DFT results

SiGe9 (space group R3m)
functional: DFT (PBEsol)
volume: 22.5 Å³ per atom

2H-tungsten diselenide, at 6 GPa
functional: PBE+D3(BJ)
volume: 18.3 Å³ per atom
observed: WSe2 (P63/mmc) at ambient pressure: volume = 20.15 Å³/atom (diffraction)

ZrPtSi (space group F4̄3m)
functional: PET-MAD-S 1.6 (machine-learned potential)
volume: 19.0 Å³ per atom
observed: ZrPtSi (Pnma): volume = 16.17 Å³/atom (295 K, diffraction)

Nb₄N₅ (space group I4/m)
functional: PET-OMat-S (machine-learned potential)
volume: 11.5 Å³ per atom
observed: volume = 11.28 Å³/atom (diffraction)

AlBNP (space group P3m1)
functional: DFT-LDA
volume: 11.2 Å³ per atom

SbScS₂Te (space group Imm2)
functional: PET-OMAD-S (machine-learned potential)
volume: 29.7 Å³ per atom

Sc2In2GaN5 (space group Cm)
functional: DFT (PBE)
volume: 12.0 Å³ per atom

La2TaNbO8 (space group C2)
functional: DFT (r2SCAN)
volume: 13.8 Å³ per atom

tin (Sn) (space group Cmmm)
functional: DFT (PBEsol)
volume: 27.9 Å³ per atom
observed: Sn (I41/amd): volume = 27.06 Å³/atom (298 K, diffraction)

Ca₂P (space group R3̄m)
functional: PBE+D3(BJ)
volume: 32.8 Å³ per atom

CdZn₃O₄ (space group Pm), +3% (001) biaxial strain
functional: PET-MAD-S 1.6 (machine-learned potential)
volume: 13.1 Å³ per atom

GeSi₃ (space group C2/m), at 2 GPa
functional: MACE-MPA-0 (machine-learned potential)
volume: 20.6 Å³ per atom

PtSn₃P₂ (space group P1), -1.6% (001) biaxial strain
functional: PET-MAD-S 1.6 (machine-learned potential)
volume: 22.7 Å³ per atom

TiNbH₄ (space group R3̄m)
functional: DFT (PBEsol)
volume: 7.3 Å³ per atom

dicopper antimonide (Cu₂Sb) (space group P4/nmm)
functional: DFT (PBE)
volume: 16.7 Å³ per atom
observed: volume = 16.28 Å³/atom (diffraction)

HgBi₃ (space group Pm3̄m)
functional: DFT-LDA
volume: 28.1 Å³ per atom